When delta-gallium(II) selenide (P63mc) is calculated with r²SCAN+D3(BJ), the formation energy per atom is -0.68 eV per atom. In the lab, GaSe (P-6m2) shows a formation enthalpy of -159 kJ/mol (298 K).
When Si substituting for P in hexagonal Li3P (P63/mmc) (under +2% of biaxial strain in the (0001) plane, 1 in 18) is calculated with DFT-r2SCAN, the highest spin magnetic moment among all atomic sites is 0.188 μB.
When TiWN2 (Pmm2) is calculated with HSEsol, the calculated ε(lowest unoccupied) − ε(highest occupied) is 0.000 eV.
When Sn3SiGe2C2 (Cmm2) is calculated with PBE+D3(BJ), the density of states within about 0.4 eV of the Fermi energy is 0.276 states/eV per atom.
We ran B3LYP on the (10-10) In3Al3P3Sb2As surface (P31m) (6.3 Å slab) and found that its E_vac − E_VBM is 5.62 eV.
We ran DFT-r2SCAN on Au2Pb (Fd-3m) and found that its calculated ε(lowest unoccupied) − ε(highest occupied) is 0.000 eV.
We ran DFT-HSE06 on the (010) Mg2CdZnO4 surface (Cm) (6.7 Å slab) and found that its electron affinity (EA) is 3.56 eV.
We ran DFT-PBEsol on Ta6SnPb (Pm-3) (remark: doubtful: the average over energy may be far from the value at the Fermi level itself, and can even change the other way) and found that its density of states within about 0.4 eV of the Fermi energy is 0.888 states/eV per atom.
We ran SevenNet-0 (machine-learned potential) on TiMoCo2Si2 (Pmn21) and found that its G_VRH is 53.33 GPa, its E_Hill is 147.8 GPa, its Poisson's ratio (Voigt–Reuss–Hill average) is 0.385, its longitudinal acoustic velocity (polycrystalline average) is 6.462 km/s, its polycrystalline transverse sound velocity is 2.791 km/s and its Debye temperature from elastic wave velocities is 400.8 K.
When the (11-20) CdZnSe2 surface (R3m) (6.3 Å slab) is calculated with MACE-MPA-0 (machine-learned potential), the E_surf is 0.28 J/m^2.
When a Ga_Sn center (site 2 of 2) in Sn3GeO8 (Cmmm) (1 out of 6) is calculated with PET-OMAD-S+D3(BJ) (machine-learned potential), the substitution energy E_sub is 1.31 eV.
When tungsten (Im-3m) is calculated with WC, the density of states within about 0.2 eV of the Fermi energy is 0.452 states/eV per atom and the Fermi velocity averaged over the Fermi surface is 8.252 10⁵ m/s.
When Ni3In2Bi2 (C2/m) is calculated with PET-OMat-S (machine-learned potential), the formation energy per atom is -0.03 eV per atom.
We ran DFT-PBE on the (110) surface of chalcopyrite AgAlSe2 (I-42d) (4.3 Å film) and found that its mean NN distance is 2.410 angstrom, its extent of the slab's atomic coordinates along the surface normal is 3.368 angstrom and its shortest nearest-neighbor distance is 2.363 angstrom.
We ran DFT-r2SCAN on a Nb_Zr center (site 1 of 2) in HfZr3O8 (I-42m) (1 out of 12) and found that its calculated max. energy gap near EF is 3.362 eV and its calculated ε(lowest unoccupied) − ε(highest occupied) is 0.407 eV.
When the (11-20) In3PAs2 surface (P3m1) (6.5 Å slab) is calculated with DFT-PBE, the E_surf is 0.52 J/m^2.
When the (001) tetragonal gamma-lithium aluminum oxide surface (4.7 Å slab) is calculated with DFT-PBE, the E_surf is 1.57 J/m^2.
When the (100) Ni2TlS2 surface (I4/mmm) (7.4 Å slab) is calculated with DFT (LDA), the calculated E_gap is 0.00 eV. In the lab, bulk Ni2TlS2 (ThCr2Si2-type tetragonal, I4/mmm) shows a band gap of 0 eV (metallic, no gap).
When the (110) tin(II) sulfide surface (Pnma) (7.5 Å slab) is calculated with DFT-PBEsol, the E_vac − E_VBM is 5.16 eV. Measurements on SnS (Pnma) find an ionisation energy of 4.71 eV (single crystal, 300 K, XPS).
When TaGaP (P-62m) is calculated with DFT-PBEsol (remark: doubtful: the cell is unstable against strain in DFT), the elastic constant C11 is 183.4 GPa, the elastic constant C12 is 211.6 GPa, the elastic constant C13 is 115.0 GPa, the elastic constant C33 is 205.7 GPa and the elastic constant C44 is 39.05 GPa.
We ran DFT-PBEsol on an O_F center in Cs2CuF6 (Fm-3m) (O doping level: 16.7%) (remark: doubtful) and found that its density of states within about 0.4 eV of the Fermi energy is 0.806 states/eV per atom, its total spin magnetic moment of the cell is 0.000 μB, its highest spin magnetic moment among all atomic sites is 0.000 μB and its spin polarization ratio near the Fermi energy is 14.42 %.
When Pt2NiCd (C2/m) is calculated with PET-OMat-S (machine-learned potential) (remark: without LO-TO splitting), the ω_max(Γ) is 207 cm-1.
When a free-standing 2D crystal of SnPb3O4 (I4mm) (1L nanosheet) is calculated with r²SCAN+rVV10 (remark: doubtful), the E_vac − E_VBM is 5.28 eV.
When a neutral Zn vacancy (site 2 of 4) in MgZn2O3 (P3m1) (36-atom cell) is calculated with revPBE (remark: doubtful: the moment doesn't fit the electron count, so bands are partly filled on this k-mesh), the total spin magnetic moment of the cell is 1.75 μB and the highest spin magnetic moment among all atomic sites is 0.252 μB.